## trigonal InGa<sub>2</sub>As<sub>3</sub> (P3m1)
r2SCAN results
V/N: 24.7 Å3/atom

## Ga6N5As (R32)
rVV10 results
V/N: 16.4 Å3/atom

## monoclinic HfZr<sub>4</sub>V<sub>2</sub>N<sub>7</sub> (Cm), +2% isotropic strain within the (001) plane
PBEsol results
V/N: 11.2 Å3/atom

## nevskite (BiSe) (P-3m1), +1.5% isotropic strain within the (0001) plane
LDA results
V/N: 28.6 Å3/atom
experiment: unstrained BiSe (Fm-3m): volume 26.87 Å³/atom (diffraction)